Simulation summary

PBE run on β-trisilicon tetranitride, initial structure: P63 finished: εs = 8.1; vs measured: static permittivity = 7.9 (β, ceramic, 298 K)
PBE+U run on Pd3In2MnO8 (P-1, no. 2) finished: magnetic moment per atom = 0.28 μ_B/atom
PBE run on Ta3Ru2Rh2Co5 (Pmm2, no. 25), +3% biaxial strain parallel to (001), zero out-of-plane strain finished: mean nearest-neighbour (NN) spacing = 2.684 angstrom, shortest Rh nearest-neighbour distance = 2.689 angstrom, longest Rh bond length in the first coordination shell = 2.744 angstrom
PBE run on GeBiSbTe4, sheet, +4% uniaxial strain in its plane, at right angles to a shortest lattice vector finished: lattice parameter a = 4.292 angstrom, b-axis lattice constant = 7.806 angstrom, mean nearest-neighbour (NN) spacing = 3.020 angstrom, vertical distance between the top and bottom atoms = 10.83 angstrom, shortest Te nearest-neighbour distance = 2.996 angstrom, longest Te bond length in the first coordination shell = 3.278 angstrom
PBEsol run on Zr3Ti4N7 (C2/m, no. 12), +1.6% [001] uniaxial strain, lateral dimensions fixed finished: theoretical Eg = 0.00 eV
PBE run on α-titanium finished: DOS near EF (about ±0.2 eV) = 1.106 states/eV per atom, average electron speed at the Fermi level = 2.685 10⁵ m/s, unscreened plasma energy averaged over polarisation directions = 3.796 eV, in-plane Drude plasma frequency = 3.759 eV, Drude plasma energy ħω_p along the c axis = 3.868 eV, ρ0λ averaged over transport directions = 11.76 10⁻¹⁶ Ω m²; vs measured: plasma energy = 2.52 eV (Drude fit by eye to infrared optical constants)
PBE run on Sn3HfTi2O9 (P4mm, no. 99), in the unit cell of Pb3HfTi2O9 finished: theoretical Eg = 0.99 eV
MACE-MPA-0 (machine-learned potential) run on HfNb3O8 (R-3m, no. 166) finished: lowest ω_opt(Γ) (< 0 if imaginary) = 69.02 cm^-1
PBE run on PbNbCSn (P3m1, no. 156) finished: atomic volume = 22.2 Å³/atom
PBEsol run on strontium gallium tantalate (P4/mbm, no. 127) finished: atomic volume = 12.2 Å³/atom; vs measured: Sr2GaTaO6 (I4/m): volume = 12.27 Å³/atom (298 K, diffraction)
r2SCAN run on HfZr2GeO8 (Amm2), at 4.5 GPa finished: longest Zr bond length in the first coordination shell = 2.051 angstrom, dilatation ΔV/V = -2.454 %
PBEsol run on SnGeO4 (P321), on the lattice of SnSiO4 finished: theoretical Eg = 2.33 eV
HSE06@PBE run on ordered In0.25Al0.75N (Cm, no. 8), +1% [001] uniaxial strain, lateral dimensions fixed finished: theoretical minimum direct energy gap = 3.410 eV
PBE0@PBE run on elpasolite caesium silver antimony chloride finished: theoretical Eg = 3.08 eV
PBE run on Fe5Ni (Cmmm, no. 65), at a pressure of 7.5 GPa finished: theoretical Eg = 0.00 eV
HSE06 run on 2H-CuAlO2 (P63/mmc) finished: theoretical Eg = 3.52 eV
HSE06@PBE run on In2GaAl3P2N4 (P1, no. 1), (001) in-plane biaxial strain of +3.6% finished: theoretical minimum direct energy gap = 1.780 eV
r2SCAN run on dihafnium nitride (P42/mnm, no. 136) finished: atomic volume = 15.2 Å³/atom
MACE-MPA-0 (machine-learned potential) run on Mg2Cu2SiGeO8 (Imm2, no. 44) (remark: without LO-TO splitting) finished: maximum zone-center phonon frequency (no LO-TO splitting) = 759 cm^-1
PBEsol run on PdHf2 (Fm-3m), on the lattice of PdAl2 (remark: without LO-TO splitting) finished: maximum zone-center phonon frequency (no LO-TO splitting) = 231 cm^-1
PBE+D3(BJ) run on PdTeSe (P3m1, no. 156), (11-20) in-plane biaxial strain of +2% finished: (11-20) out-of-plane strain = -2.093 %
RPBE run on Li4SrSe2I2 (P4/mmm, no. 123), -2% [110] uniaxial strain finished: theoretical minimum direct energy gap = 2.395 eV
PBE run on K2BiNbS6 (P4/m, no. 83), at a pressure of 6 GPa finished: atomic volume = 22.3 Å³/atom
SevenNet-l3i5 (machine-learned potential) run on GaSnP2 (R-3m, no. 166), at a pressure of 7.5 GPa finished: atomic volume = 17.5 Å³/atom